Computed values

MACE-MPA-0 (machine-learned potential) predicts that CuP2 [P21/c] has a volume of 16.2 Å³/atom. Measurements on it find a volume of 16.14 Å³/atom (diffraction).

DFT (LDA) predicts that a neutral As antisite on the Ga site (site 5 of 5) in InGa5As5Sb [#156] (36-atom cell, from the pure elements) has a defect formation energy of 1.81 eV.

DFT-r2SCAN gives the (110) surface plane of hafnium tantalum boride HfTaB2 [#123] (4.7 Å film) a density of states within about 0.2 eV of the Fermi level of 0.498 states/eV per atom.

DFT-PBE predicts that a neutral O-site vacancy in mercury tantalum oxide HgTaO3 [#221] (40-atom cell) has a mean outward shift of the defect site's first shell of neighbours of 0.124 Å and a largest shift of a host atom of 0.462 Å.

DFT (LDA) predicts that a neutral Se-site vacancy (site 1 of 5) in Al6Se5S [#8] (36-atom cell, from the pure elements) (remark: doubtful: it includes the strain energy of another functional's geometry) has a defect formation energy of 3.26 eV.

DFT-PBEsol predicts that As substituting for Si (site 2 of 3) in CSi7 [R3] (1 in 28) has a lattice constant a of 8.753 Å, a lattice constant c of 5.644 Å, a mean distance from the doped site to its nearest neighbour of 1.991 Å and a change in volume per atom of 0.315 %.

DFT-PBE gives HfGeO4 [#65] a mean electronic relative permittivity of 4.710 and a long-wavelength refractive index (mean over directions) of 2.170.

r²SCAN+D3(BJ) gives the Ac-In compound Ac3In [#194] a density of states within about 0.4 eV of the Fermi level of 1.005 states/eV per atom.

DFT-PBEsol predicts that a two-dimensional (2D) nanosheet of Y3I2Cl has a work function of 4.46 eV.

DFT-PBEsol gives a slab model of the (100) surface of titanium silicide TiSi2 (about 7 Å thick, with Zr for the outermost Ti) a density of states within about 0.2 eV of the Fermi level of 0.651 states/eV per atom.

PBE0@PBE gives B2AlN3 [#119] a theoretical smallest direct gap of 5.668 eV.

DFT-PBEsol predicts that the (110) surface of xenotime YPO4 [I41/amd] (4.9 Å film) has a surface energy of 0.93 J/m2.

DFT-PBE predicts that the scandium aluminum gallium nitride Sc2AlGaN4 [#8] has a longitudinal speed of sound in a polycrystal of 8.654 km/s, a transverse speed of sound in a polycrystal of 5.042 km/s and an elastic Debye temperature of 762.2 K.

PBEsol+U gives Mn substituting for Zn (site 1 of 3) in ordered Mg0.25Zn0.75O [#8] (under -2.4% of biaxial strain in the (11-20) plane, 1 in 12) a net spin moment of the cell of 5 μB and a largest spin moment on one atom of 4.530 μB.

PET-OMAD-S (machine-learned potential) gives B substituting for C (next to 3 Mo and 3 Nb) in niobium tungsten molybdenum carbide NbWMoC3 [#156] (1 in 12) a substitution energy of 0.61 eV.

DFT-PBE gives TiVC2 [R-3m] a density of states within about 0.2 eV of the Fermi level of 0.430 states/eV per atom and a mean Fermi velocity of 4.018 10⁵ m/s.